Computed values

## Tl3VO4 (space group Imm2)
r2SCAN+rVV10 results
volume: 18.9 Å³ per atom

## Ti17O32 (space group C2/m)
r2SCAN results
volume: 11.3 Å³ per atom

## CuRh2Te4 (space group Fd-3m)
r2SCAN+rVV10 results
volume: 23.6 Å³ per atom

## TiW7Si13N28 (space group R3)
r2SCAN results
volume: 10.7 Å³ per atom

## WNi12Ge3 (space group Im-3m)
PBEsol results
volume: 11.1 Å³ per atom

## As2O5 (space group Pnma)
r2SCAN results
volume: 11.5 Å³ per atom
experiment: As2O5 (P212121): volume 12.07 Å³/atom (diffraction)

## PdSiSe3 (space group C2/m)
r2SCAN+rVV10 results
volume: 23.9 Å³ per atom

## La2Zn2O5 (space group Ima2)
r2SCAN results
volume: 13.8 Å³ per atom